DFT results

When tetragonal LiAlS2O8 (space group P-4, no. 81) is calculated with HSE06, the calculated Eg is 7.81 eV.
When Sn2OF5 (space group C2/m) is calculated with r²SCAN, the volume is 14.3 Å³ per atom. Experiment gives it a volume of 14.19 Å³/atom (293 K, diffraction).
We ran r²SCAN+rVV10 on Th2SiTe2 (space group R-3m) and found that its calculated Eg is 0.14 eV.
We ran HSE06 on monoclinic Au3NaSe2 (space group C2/m, no. 12) and found that its calculated Eg is 2.46 eV.
We ran PBE on LiSbF6 (space group P-31c) and found that its net spin moment is 0.00 Bohr magnetons per atom.
We ran r²SCAN+rVV10 on trigonal Cs2SiTeO6 (space group P-31c, no. 163) and found that its calculated Eg is 3.51 eV.
We ran r²SCAN on tetragonal Cd2Ir (space group P4/mmm, no. 123) and found that its formation energy is -0.03 eV/atom.
When CrOCl2 (space group Immm) is calculated with r²SCAN+U (remark: the magnetic order is undecided), the maximum atomic magnetic moment μ_max is 1.84 μB, the magnetization is 0.31 T, the absolute DOS spin polarization at EF is 100 % and the lowest energy among non-FM spin configurations, referenced to FM is 0.0 meV per magnetic atom.
When hexagonal ReO3 (space group P6/mmm, no. 191) is calculated with r²SCAN, the net spin moment is 0.11 Bohr magnetons per atom.
When tetragonal PbNaRbTe2 (space group I-4m2, no. 119) is calculated with HSEsol, the calculated smallest direct gap is 1.19 eV, the ρ_calc is 4.88 g/cm^3 and the energy relative to the most stable decomposition products is 99 meV per atom.
We ran PBE on rhombohedral NbScMg2O6 (space group R3, no. 146) and found that its formation energy is -2.92 eV/atom.
When rhombohedral Cu3Rb3As2 (space group R-3m, no. 166) is calculated with r²SCAN with spin-orbit coupling, the valence-band-edge spin splitting calculated with r²SCAN is 0.000 meV, the valence-band-edge Rashba constant calculated with r²SCAN is 0.00 eV Å, the CBM spin splitting (r2SCAN) is 0.000 meV, the CBM Rashba splitting parameter calculated with r²SCAN is 0.00 eV Å and the valley splitting at the valence band maximum (r2SCAN) is 0.000 meV.
When orthorhombic AgKCs2Te (space group Cmc2_1, no. 36) is calculated with PBE, the formation energy is -0.53 eV/atom.
We ran HSE06 on BaGe7P12 (space group R-3) and found that its calculated Eg is 1.65 eV. Experimentally, it has a band gap of 1.6 eV (powder, diffuse reflectance).
When MgIn3 (space group Pm-3m) is calculated with PBE, the formation energy is -0.05 eV/atom.
We ran r²SCAN on Au2GaSn (space group P-6m2) and found that its formation energy is -0.14 eV/atom.